PET-OMat-S (machine-learned potential) gives InGa5B2P8 in R3m a bulk modulus of 82 GPa. HSE06 hybrid DFT predicts that Cr₂BaO₅ in No. 59 (remark: doubtful) has an electron effective mass m* of 4.71 m₀. PBEsol+D3(BJ) predicts that NaClF in No. 139 has an electron effective mass m* of 1.00 m₀. SevenNet-0 (machine-learned potential) gives NiW₅Nb₆ in No. 71 (remark: without LO-TO splitting) a highest optical phonon frequency at Γ of 226 cm-1. r²SCAN+D3(BJ) predicts that RuBi4Br2 in I4/m has a length of lattice vector c of 6.784 Å, a mean nearest-neighbor separation of 2.864 Å, a minimum first-shell coordination distance d_min of Ru of 2.769 Å and a maximum distance from Ru to its first-shell neighbors of 2.902 Å. DSH gives Zn₂MgO₃ in No. 156 (+2.4% strain along the [112̄0] axis, no transverse cell relaxation) a calculated minimum vertical band gap of 4.353 eV. Experiment gives Zn2MgO3 (alloy, P63mc) a band gap of 3.99 eV (film, optical transmission). DFT (PBEsol) gives SrB2O4 in Cccm (on the lattice of CaB2O4) a calculated minimum vertical band gap of 5.804 eV. AM05 predicts that GaAl in No. 166 ((0001)-plane biaxial strain: -1%) has a mean density of states in a window of roughly ±0.2 eV centred on EF of 0.395 states/eV per atom and a mean Fermi speed of 14.10 10⁵ m/s. vdW-DF-C09 gives InC4S2F2 in P-1 (remark: doubtful: it includes the strain energy of another functional's geometry) a formation enthalpy of -0.31 eV per atom. M06-SX gives Pb3CdSSe3 in Imm2 (+2% uniaxial strain along [100]) a calculated minimum vertical band gap of 1.719 eV. r2SCAN meta-GGA predicts that Mg₂SnCd₂Se₅ in No. 107 has a crystal density of 5.679 g/cm³, a mean nearest-neighbor separation of 2.779 Å, a cell parameter a of 4.020 Å, a length of lattice vector c of 28.48 Å and an average distance from the Cd site to its 6 nearest neighbors of 2.851 Å. HSE06 hybrid DFT predicts that δ-SnAu in No. 194 has a mean density of states in a window of roughly ±0.2 eV centred on EF of 0.293 states/eV per atom and a mean Fermi speed of 13.11 10⁵ m/s.